Computed values

formula & space group & case & functional & remark & result & expt. \\
\hline
α-MoB2 & No. 191 & - & r2SCAN+D3(BJ)-ATM+SOC & - & calculated band-gap energy 0.00 eV & band gap 0 eV (hexagonal, metallic, no gap) \\
Sc3C & R-3m & - & MACE-MPA-0 (machine-learned potential) & - & K0 61 GPa & - \\
Cs2GeCl5Br & No. 107 & uniaxially strained by +1.6% along [110] & DFT-HSE06 & - & calculated band-gap energy 3.21 eV & - \\
wurtzite CdTe & P63mc & +1% biaxial strain in the (11-20) plane & Stillinger-Weber (force field) & - & V/N 34.9 Å^3/atom & unstrained CdTe (F-43m): volume 34.01 Å³/atom (diffraction) \\
B2PAs & No. 115 & (100) plane strained biaxially by +1.5%, remaining dimensions unchanged & DFT-PBEsol & - & calculated smallest valence-to-conduction band gap at the same k-point 1.134 eV & - \\
ZrMnAu4 & No. 12 & - & DFT-r2SCAN & - & density 14.43 g/cc; mean distance to the closest neighbouring atom 2.843 Å; lattice parameter a 9.365 Å; unit-cell parameter b 3.554 Å; unit-cell edge length c 6.932 Å; ∠(a, c) of the conventional cell 111.3 ° & - \\
Ba2LaRuO6 & No. 148 & uniaxially strained by -1% along [0001] & mBJ & not the ground state & magnetization M 0.30 μ_B/atom & - \\
RbNaS & P4/nmm & - & DFT (LDA) & - & V/N 25.9 Å^3/atom & volume 27.78 Å³/atom (diffraction) \\
MnIn2 & No. 123 & - & PET-OMat-S (machine-learned potential) & - & c44 44.11 GPa; Poisson's ratio (Hill) 0.334; longitudinal sound velocity vl (polycrystalline) 5.082 km/s; vt (polycrystal) 2.537 km/s; Debye temperature from elastic wave velocities 311.3 K & - \\
VMo3N4 & No. 187 & - & DFT-r2SCAN & - & phonon-limited basal-plane resistivity at room temperature 21.50 micro-ohm cm; phonon-limited electrical resistivity ρc at room temperature 109.3 micro-ohm cm; e-ph coupling constant 0.958; average distance an electron travels between collisions at room temperature 3.435 nm & - \\
ordered Hf0.5Zr0.5Zn & No. 99 & - & DFT-PBEsol & without LO-TO splitting & maximum zone-center phonon frequency (no LO-TO splitting) 190 1/cm & - \\
Ga2PAs & P3m1 & +2.25% shear strain between [11-20] and [1-100] & DFT-PBEsol & - & lowest zone-center optical phonon frequency (negative if imaginary) 40.01 1/cm & - \\